Calculated properties

Formula  Space group  Case  Functional  Remark  Result  observed
Zn2PtO4  Imma  Imma site ordering, fraction of unlike pairs = 62%  LDA  -  V/N 11 Å³/atom  -
Au2InSn4  R-3m  -  r²SCAN  -  K_0 64 GPa  -
SnSi2  Imma  -  optB86b-vdW  -  DOS within ~0.2 eV of E_F 0.433 states/eV per atom  -
Ga2Al2As3Sb  R3m  -  GFN1-xTB (tight binding)  without LO-TO splitting  highest Γ-point phonon frequency 390 1/cm  -
NaCoRhF6  P312  -  PBEsol+U  -  total magnetic moment per atom 0.3 μB per atom  -
Rb4O8ICl3  Imm2  -  r²SCAN  -  V/N 21 Å³/atom  -
MnFe5CoNi  Immm  -  GGA-PBEsol  -  lattice parameter a 5.550 Å; b-axis lattice constant 5.622 Å; lattice constant c 5.624 Å; density ρ 8.551 g/cc; average nearest-neighbor distance ⟨d_NN⟩ 2.424 Å; shortest center-to-vertex distance in the Fe coordination polyhedron 2.424 Å  -
Na3Cl2Br  P-3m1  -  GGA-PBEsol  -  hole effective mass (harmonic mean over directions) 1.146 m0  -
LiAgCu4Ga2S8  Amm2  under an applied pressure of 15 GPa  r²SCAN  doubtful  lattice parameter a 7.567 Å; b-axis lattice constant 7.604 Å; lattice constant c 8.999 Å  -
PdPt4Ni3  I4/mmm  +1.5% biaxial strain in the (110) plane  EAM (force field)  -  energy relative to the unstrained structure 5.305 meV atom⁻¹; mean in-plane stress (negative in compression) 4.274 GPa  -
Cr2MoVN4  P3m1  P3m1 site ordering, fraction of unlike pairs = 9%  r²SCAN  -  density ρ 7.340 g/cc; average nearest-neighbor distance ⟨d_NN⟩ 2.055 Å  -
Al7As3P4  R3m  -  GGA-PBEsol  -  hole effective mass (harmonic mean over directions) 0.376 m0  -
WNiP  P-62m  -3.6% uniaxial deformation along [0001], cell otherwise fixed  GGA-PBEsol  -  DOS within ~0.2 eV of E_F 0.655 states/eV per atom; energy relative to the unstrained structure 18.76 meV atom⁻¹; longitudinal stress in uniaxial tension (+) or compression (−) -13.99 GPa  -
Cd5Zn2Se3Te4  Imm2  same cell size and shape as Pb5Zn2Se3Te4  GGA-PBEsol  -  DOS within ~0.4 eV of E_F 0.373 states/eV per atom  -
Mg2Zn4Se5S  P1  -  GGA-PBEsol  -  formation energy from the elements -0.9 eV/atom  -
V2MoS4Se2  P3m1  -  vdW-DF-cx  -  DOS within ~0.2 eV of E_F 0.449 states/eV per atom; near-E_F spin polarization -39.78 %; max. atomic spin moment m_s 0.761 Bohr magnetons  -
Y2BiTe  Fd-3m  -  SevenNet-0 (machine-learned potential)  -  G_VRH 13.57 GPa; modulus of elasticity (Hill average) 37.66 GPa; max. Γ phonon freq. (computed cell) 133.9 1/cm; energy relative to the R-3m ordering 1.175 meV atom⁻¹; Voigt-Reuss-Hill Poisson ratio ν_VRH 0.388  -
C26H8F4N4S2  P2_1/c  -  sX-LDA  -  calculated band gap 0.5 eV  -
Cu2AuInTiSe4  P-42m  -  TPSS  doubtful  hole effective mass (harmonic mean over directions) 0.771 m0  -
C10H14MgN4O8  P-1  under an applied pressure of 2 GPa  OFR2  doubtful  hole effective mass (harmonic mean over directions) 7.569 m0  -
antiferrodistortive SrTiO3  -  under an applied pressure of 3 GPa  r²SCAN  -  calculated band gap 2.4 eV  SrTiO3 (perovskite, I4/mcm) at ambient pressure: band gap 3.26 eV (single crystal, 3 K, optical absorption)
CaYCo2Si  Imm2  -  HSE  -  elastic Debye temperature θ_D 321.1 K  -
C14H14N4O4  P-1  +4.5% equibiaxial strain in (100)  DD-PBE0  -  calculated band gap 5.0 eV  -
MnCu5P  P4/mmm  -  SCAN  -  total magnetic moment per atom 0.7 μB per atom  -